Computed values

Task: estimate the PET-OMat-S (machine-learned potential) result for tetragonal CoLiCsF4 [P4/mmm] (remark: not the ground state).
Answer: Hill-averaged shear modulus GH 8.90 GPa, VRH Young's modulus 24.61 GPa, C11 95.63 GPa, C12 31.21 GPa, C13 12.12 GPa and C33 42.36 GPa

Q: What does MACE-MPA-0 (machine-learned potential) give for Sc2FeBiO6 [R3]?
A: The Hill-averaged shear modulus GH is 57.37 GPa, the VRH Young's modulus is 153.2 GPa, the C11 is 254.1 GPa, the C12 is 135.3 GPa, the C13 is 104.5 GPa and the C33 is 210.7 GPa.

Task: estimate the MACE-MPA-0+D3(BJ) (machine-learned potential) result for TlGaSSe [P3m1].
Answer: Hill-averaged shear modulus GH 15.46 GPa, VRH Young's modulus 39.46 GPa, C11 66.57 GPa, C12 22.91 GPa, C13 11.29 GPa and C33 47.69 GPa

Task: estimate the PET-OMat-S (machine-learned potential) result for monoclinic Pb4SnSSe4 [C2/m].
Answer: Hill-averaged shear modulus GH 23.17 GPa and VRH Young's modulus 59.60 GPa

Q: What does MACE-MPA-0 (machine-learned potential) give for tetragonal AlMnLa2O6 [P4/mmm]?
A: The Hill-averaged shear modulus GH is 89.35 GPa, the VRH Young's modulus is 228.9 GPa, the C11 is 289.6 GPa, the C12 is 121.6 GPa, the C13 is 128.4 GPa and the C33 is 238.4 GPa.

Q: What does PET-OMAD-S (machine-learned potential) give for beta-tin germanium?
A: The Hill-averaged shear modulus GH is 35.84 GPa, the VRH Young's modulus is 93.14 GPa and the total-energy difference E − E_P63/mmc is 156.2 meV/atom.
Experiment gives Ge (Fd-3m) a shear modulus of 54.5 GPa (isotropic aggregate from single-crystal elastic constants) and a Young's modulus of 133 GPa (single crystal, 298 K, whisker, along its axis).

Task: estimate the SevenNet-l3i5 (machine-learned potential) result for rhombohedral AlRuLa2O6 [R-3].
Answer: Hill-averaged shear modulus GH 43.37 GPa, VRH Young's modulus 120.4 GPa, C11 261.1 GPa, C12 179.4 GPa, C13 131.6 GPa and C33 222.0 GPa

Task: estimate the PET-OMAD-S (machine-learned potential) result for tetragonal ZnHgSiTe4 [I-4].
Answer: Hill-averaged shear modulus GH 13.39 GPa, VRH Young's modulus 34.58 GPa, C11 41.56 GPa, C12 13.99 GPa, C13 25.08 GPa and C33 38.85 GPa

Q: What does SevenNet-0 (machine-learned potential) give for hexagonal gallium arsenide [P6_3/mmc]?
A: The Hill-averaged shear modulus GH is 5.38 GPa, the VRH Young's modulus is 15.70 GPa, the E − EZB is 326.9 meV/atom, the Voigt-Reuss-Hill Poisson ratio ν_VRH is 0.459, the longitudinal wave speed cL in a polycrystal is 3.426 km/s and the vt (polycrystal) is 0.942 km/s.
As measured, GaAs (F-43m) has a Young's modulus of 116 GPa, a Poisson's ratio of 0.24, a longitudinal speed of sound of 5.12 km/s and a transverse speed of sound of 3.35 km/s (single crystal, 300 K, piezoelectrically active shear mode). As measured, GaAs (phase not stated) has a shear modulus of 46.6 GPa (isotropic average).

Task: estimate the SevenNet-0 (machine-learned potential) result for rock-salt TaC [Fm-3m] (at 3 GPa).
Answer: Hill-averaged shear modulus GH 129.8 GPa, VRH Young's modulus 344.2 GPa, C11 641.9 GPa, C12 172.2 GPa and C44 85.37 GPa
Experiment gives TaC (B1, Fm-3m) at ambient pressure a C11 of 595 GPa (single crystal, ultrasonics), a C12 of 150 GPa (single crystal, neutron data) and a C44 of 153 GPa (single crystal, ultrasonics). Experiment gives TaC (Fm-3m) at ambient pressure a shear modulus of 221 GPa and a Young's modulus of 560 GPa.

Q: What does PBE give for cubic NbLi3S4 [P-43m]?
A: The Hill-averaged shear modulus GH is 6.30 GPa, the VRH Young's modulus is 15.68 GPa, the C11 is 28.22 GPa, the C12 is 1.18 GPa and the C44 is 3.57 GPa.

Task: estimate the PET-MAD-S 1.6 (machine-learned potential) result for CsCl-type AgLu.
Answer: Hill-averaged shear modulus GH 30.58 GPa, VRH Young's modulus 80.82 GPa, C11 103.2 GPa, C12 61.74 GPa, C44 39.71 GPa and Voigt-Reuss-Hill Poisson ratio ν_VRH 0.322

Task: estimate the optB88-vdW result for hexagonal NbNaO2 [P6_3/mmc].
Answer: Hill-averaged shear modulus GH 107.5 GPa, VRH Young's modulus 261.8 GPa, C11 364.2 GPa, C12 107.6 GPa and C13 55.28 GPa

Q: What does PET-MAD-S 1.6 (machine-learned potential) give for trigonal AlGaBSb3 [P3m1]?
A: The Hill-averaged shear modulus GH is 36.67 GPa, the VRH Young's modulus is 91.40 GPa, the C11 is 106.3 GPa, the C12 is 35.36 GPa, the C13 is 28.02 GPa and the C33 is 149.0 GPa.

Q: What does PBE give for trigonal Sn3SSe2 [P-3m1] (remark: doubtful)?
A: The Hill-averaged shear modulus GH is 31.30 GPa, the VRH Young's modulus is 77.76 GPa, the C11 is 89.66 GPa, the C12 is 24.94 GPa, the C13 is 36.47 GPa and the C33 is 77.00 GPa.

Q: What does MACE-MPA-0 (machine-learned potential) give for rhombohedral SnSi5C4Ge2 [R3]?
A: The Hill-averaged shear modulus GH is 49.53 GPa, the VRH Young's modulus is 131.3 GPa, the C11 is 196.1 GPa, the C12 is 91.70 GPa, the C13 is 88.02 GPa and the C33 is 202.3 GPa.

Task: estimate the PET-OMat-S (machine-learned potential) result for tetragonal AlCuCo2 [P4/mmm].
Answer: Hill-averaged shear modulus GH 73.41 GPa, VRH Young's modulus 192.0 GPa, Voigt-Reuss-Hill Poisson ratio ν_VRH 0.307, longitudinal wave speed cL in a polycrystal 5.909 km/s, vt (polycrystal) 3.115 km/s and Debye temperature from elastic constants 460.2 K

Q: What does SevenNet-0 (machine-learned potential) give for hexagonal Sc2Zn2O5 [P6_3/mmc]?
A: The Hill-averaged shear modulus GH is 48.45 GPa, the VRH Young's modulus is 130.6 GPa, the C11 is 228.8 GPa, the C12 is 143.0 GPa, the C13 is 80.62 GPa and the C33 is 226.5 GPa.

Task: estimate the rigid-ion Morse (force field) result for Sn2GeSiO8 [Pmmm].
Answer: Hill-averaged shear modulus GH 119.2 GPa, VRH Young's modulus 308.6 GPa, Voigt-Reuss-Hill Poisson ratio ν_VRH 0.295, longitudinal wave speed cL in a polycrystal 8.137 km/s, vt (polycrystal) 4.388 km/s and Debye temperature from elastic constants 667.6 K

Task: estimate the PET-OMat-S (machine-learned potential) result for MnFePt3Ni3 [Pmm2].
Answer: Hill-averaged shear modulus GH 92.60 GPa and VRH Young's modulus 227.3 GPa

Q: What does PET-OMAD-S (machine-learned potential) give for wurtzite mercury selenide (on the lattice of CdSe)?
A: The Hill-averaged shear modulus GH is 11.15 GPa, the VRH Young's modulus is 31.38 GPa, the C11 is 71.08 GPa, the C12 is 52.87 GPa, the C13 is 42.74 GPa and the C33 is 84.58 GPa.
Experimentally, unstrained HgSe (F-43m) has a shear modulus of 14.8 GPa (isotropic average of measured elastic constants).

Task: estimate the SevenNet-l3i5 (machine-learned potential) result for tetragonal SnRuSr2O6 [P4/mmm].
Answer: Hill-averaged shear modulus GH 74.99 GPa, VRH Young's modulus 193.3 GPa, C11 275.1 GPa, C12 92.59 GPa, C13 89.02 GPa and C33 282.1 GPa

Q: What does MACE-MPA-0 (machine-learned potential) give for tetragonal IrSrBaO4 [I4mm]?
A: The Hill-averaged shear modulus GH is 46.94 GPa, the VRH Young's modulus is 123.7 GPa, the C11 is 171.0 GPa, the C12 is 83.39 GPa, the C13 is 75.21 GPa and the C33 is 212.1 GPa.

Q: What does PET-OMAD-S (machine-learned potential) give for orthorhombic VTaN2 [Imm2]?
A: The Hill-averaged shear modulus GH is 219.6 GPa, the VRH Young's modulus is 534.2 GPa, the Voigt-Reuss-Hill Poisson ratio ν_VRH is 0.216, the longitudinal wave speed cL in a polycrystal is 7.347 km/s, the vt (polycrystal) is 4.419 km/s and the Debye temperature from elastic constants is 684.7 K.